First-principles data

Ca₂PtRh₃ in #166 was studied in DFT (LDA), where its density of states within about 0.2 eV of the Fermi energy equals 0.848 states/eV per atom. V2MoCr in F-43m was studied in HSE03, where its density of states within about 0.2 eV of the Fermi energy equals 0.814 states/eV per atom and its ⟨v_F⟩ equals 5.268 10⁵ m/s. InMg₂SrZn in #107 (lattice parameters set to SrMg₂InSn values) was studied in DFT-PBEsol, where its density of states within about 0.2 eV of the Fermi energy equals 0.641 states/eV per atom, its Drude plasma energy ħω_p averaged over directions equals 5.732 eV, its Drude ħω_p (ab-plane component) equals 5.649 eV, its ħω_p,c equals 5.895 eV, its product of resistivity and electron mean free path, averaged over directions equals 10.92 10⁻¹⁶ Ω m² and its ρ_0λ within the basal plane equals 10.44 10⁻¹⁶ Ω m². Within revTPSS, Al₆Hf₂Zr in #191 is found to have a density of states within about 0.2 eV of the Fermi energy of 0.458 states/eV per atom. Within HSE03, AuInNiPd in #47 is found to have a density of states within about 0.2 eV of the Fermi energy of 0.190 states/eV per atom, a VRH shear modulus G of 59.60 GPa, a Young's modulus (Voigt–Reuss–Hill average) of 157.9 GPa, a ν (Hill average) of 0.325, a polycrystalline longitudinal elastic wave velocity v_l of 4.258 km/s and a transverse wave speed c_T in a polycrystalline solid of 2.169 km/s. Ir7Sn in Fm-3m was studied in LDA (VWN), where its density of states within about 0.2 eV of the Fermi energy equals 0.819 states/eV per atom. Within rMS-RPBEl, Ir₂Si in #189 is found to have a density of states within about 0.2 eV of the Fermi energy of 0.875 states/eV per atom. Within SCC-DFTB (tight binding), silver (uniaxially strained by -2% along [110]) is found to have a density of states within about 0.2 eV of the Fermi energy of 0.336 states/eV per atom, a ⟨v_F⟩ of 11.70 10⁵ m/s, a strain energy of 1.005 meV/atom and an applied uniaxial stress (σ > 0 for tension) of -0.986 GPa. Within vdW-DF-C09, NiPbZr₂ in #11 (lattice parameters set to Zr₂NiGe values) is found to have a density of states within about 0.2 eV of the Fermi energy of 0.958 states/eV per atom. Al₂As₃Ga in #71 was studied in DFT-PBEsol, where its density of states within about 0.2 eV of the Fermi energy equals 0.474 states/eV per atom, its VRH shear modulus G equals 26.62 GPa, its Young's modulus (Voigt–Reuss–Hill average) equals 72.38 GPa, its ν (Hill average) equals 0.360, its polycrystalline longitudinal elastic wave velocity v_l equals 4.812 km/s and its transverse wave speed c_T in a polycrystalline solid equals 2.253 km/s. Within HISS+SOC, Ba2RhPd in R3m is found to have a density of states within about 0.2 eV of the Fermi energy of 0.512 states/eV per atom and a ⟨v_F⟩ of 3.561 10⁵ m/s. Within rev-vdW-DF2, Ba₂In₃Mg in #8 (external pressure of 2 GPa) is found to have a density of states within about 0.2 eV of the Fermi energy of 0.531 states/eV per atom. Within r²SCAN+rVV10, Au₂CaLa in #225 is found to have a density of states within about 0.2 eV of the Fermi energy of 0.660 states/eV per atom and a ⟨v_F⟩ of 5.800 10⁵ m/s. tetragonal diiron boride in #140 (external pressure of 8 GPa) was studied in DFT (LDA), where its density of states within about 0.2 eV of the Fermi energy equals 1.031 states/eV per atom, its spin polarisation near the Fermi level equals 17.79 % and its highest spin moment of any atom equals 0.996 μB. In the lab, Fe2B (tetragonal CuAl2-type, I4/mcm) at ambient pressure shows an ordered moment of 1.9 μB (for Fe). Within DFT-HSE06, Al₄N₂PSb in #6 (uniaxially strained by +0.5% along [001]) is found to have a density of states within about 0.2 eV of the Fermi energy of 0.095 states/eV per atom. BaIr2Cu in R3m (-3.6% biaxial strain in the (0001) plane) was studied in r²SCAN+SOC, where its density of states within about 0.2 eV of the Fermi energy equals 0.919 states/eV per atom, its ⟨v_F⟩ equals 2.891 10⁵ m/s, its strain energy equals 71.74 meV/atom and its mean in-plane stress σ_∥ (positive = tensile) equals -14.63 GPa. Within r²SCAN+D3(BJ), TaWS2Se2 in P3m1 is found to have a density of states within about 0.2 eV of the Fermi energy of 0.416 states/eV per atom. Cu₂Sn₂Sr in #12 (uniaxially strained by -1% along [001]) was studied in r²SCAN+D3(BJ), where its density of states within about 0.2 eV of the Fermi energy equals 0.390 states/eV per atom, its strain energy equals 0.589 meV/atom and its applied uniaxial stress (σ > 0 for tension) equals -0.861 GPa. CuSi₂ in #225 was studied in SCAN, where its density of states within about 0.2 eV of the Fermi energy equals 0.336 states/eV per atom and its ⟨v_F⟩ equals 11.53 10⁵ m/s. Within DFT-HSE06, PbRh₂Sn₃ in #42 (external pressure of 12 GPa) is found to have a density of states within about 0.2 eV of the Fermi energy of 0.284 states/eV per atom. Within PBEsol+SOC, Al₂Fe₃Pb in #187 is found to have a density of states within about 0.2 eV of the Fermi energy of 0.453 states/eV per atom, a highest spin moment of any atom of 1.924 μB and a magnitude of the largest atomic orbital magnetic moment of 0.070 μB. Within rVV10, Ge₂PbSnTe₆ in #149 ((0001) plane strained biaxially by +1%, remaining dimensions unchanged) is found to have a density of states within about 0.2 eV of the Fermi energy of 0.498 states/eV per atom, a strain energy of 1.617 meV/atom and a mean in-plane stress σ_∥ (positive = tensile) of 0.693 GPa. Within DFT-PBEsol, ScTiPt2 in Pmma is found to have a density of states within about 0.2 eV of the Fermi energy of 0.786 states/eV per atom. Within DFT-HSE06, B₄HfY in #71 is found to have a density of states within about 0.2 eV of the Fermi energy of 0.160 states/eV per atom. La₃Zn₂ in #139 was studied in DFT-r2SCAN, where its density of states within about 0.2 eV of the Fermi energy equals 0.957 states/eV per atom, its VRH shear modulus G equals 21.35 GPa, its Young's modulus (Voigt–Reuss–Hill average) equals 53.00 GPa, its C11 equals 66.56 GPa, its C12 equals 30.75 GPa and its C13 equals 22.80 GPa. GeHf₂N in #194 was studied in optB88-vdW, where its density of states within about 0.2 eV of the Fermi energy equals 0.365 states/eV per atom. Within DFT (LDA), CoFeGaV in #216 is found to have a density of states within about 0.2 eV of the Fermi energy of 1.016 states/eV per atom, a ⟨v_F⟩ of 1.397 10⁵ m/s, a spin polarisation near the Fermi level of 56.76 % and a highest spin moment of any atom of 0.475 μB. B2 InPd ((111)-plane biaxial strain: -2%) was studied in DFT-HSE06, where its density of states within about 0.2 eV of the Fermi energy equals 0.259 states/eV per atom, its ⟨v_F⟩ equals 13.21 10⁵ m/s, its strain energy equals 10.30 meV/atom and its mean in-plane stress σ_∥ (positive = tensile) equals -3.835 GPa. Within r²SCAN+SOC, AuGa2AlAs4 in I-42m is found to have a density of states within about 0.2 eV of the Fermi energy of 0.438 states/eV per atom. Within BEEF-vdW, AuCa in Cmcm (remark: doubtful: it relaxed to a cell whose proportions differ from the given one's by over 8%) is found to have a density of states within about 0.2 eV of the Fermi energy of 0.525 states/eV per atom and a ⟨v_F⟩ of 5.330 10⁵ m/s. Within r²SCAN+rVV10+SOC, Ga₃LaRh in #107 (lattice parameters set to LaRhSi₃ values) is found to have a density of states within about 0.2 eV of the Fermi energy of 0.518 states/eV per atom. Al₂CuMo in #123 was studied in optB88-vdW, where its density of states within about 0.2 eV of the Fermi energy equals 0.602 states/eV per atom, its ⟨v_F⟩ equals 3.373 10⁵ m/s, its spin polarisation near the Fermi level equals 6.15 % and its highest spin moment of any atom equals 0.274 μB.